When MgMn2Cl6 (Pnnm) is calculated with r²SCAN+U+rVV10, the maximum local magnetic moment is 4.49 μB, the Js is 0.00 T and the min(E_non-FM) − EFM is -16 meV per magnetic atom. We ran DFT-r2SCAN on U2Ni3B (P63/mmc) and found that its V/N is 13.3 Å³/atom. When the lanthanum beryllium nickel oxide La₂BeNiO₆ (Fm3̄m, No. 225) is calculated with DFT-r2SCAN, the D_calc is 7.05 g/cc, the formation energy with respect to competing phases is 98 meV/atom and the cohesion energy is 6.02 eV atom⁻¹. We ran DFT-r2SCAN on the lanthanum chromium technetium oxide La₂CrTcO₈ (P1̄, No. 2) and found that its D_calc is 5.86 g/cc, its formation energy with respect to competing phases is 159 meV/atom and its cohesion energy is 5.91 eV atom⁻¹. When Ba2MgF6 (I4/mmm) is calculated with r²SCAN0, the V/N is 14.6 Å³/atom. We ran DFT-r2SCAN on Ti5W3B4N4 (Amm2) and found that its magnetization M is 0.00 Bohr magnetons per atom. When the sodium manganese oxide Na₃Mn₄O₈ (C2/m, No. 12) is calculated with DFT-PBE, the D_calc is 4.21 g/cc and the cohesion energy is 4.59 eV atom⁻¹. We ran r²SCAN+U on CaCrO4 (I41/amd) and found that its V/N is 13.6 Å³/atom. Experimentally, it has a volume of 13.89 Å³/atom (diffraction). When the cesium holmium telluride Cs₃HoTe₃ (C2/m, No. 12) is calculated with DFT-PBE, the E_form is -1.23 eV atom⁻¹. When the copper iron chromium sulfide Cu₅Fe₃Cr₂S₁₀ (P1, No. 1) is calculated with DFT-HSE06, the E_form is -0.64 eV atom⁻¹. We ran DFT-PBE on the sodium strontium gold germanide NaSrAuGe (Ama2, No. 40) and found that its V/N is 25.9 Å³/atom. We ran DFT-r2SCAN on PrCuO2 (R-3m) (remark: 4f moments left out) and found that its magnetization M is 0.00 Bohr magnetons per atom.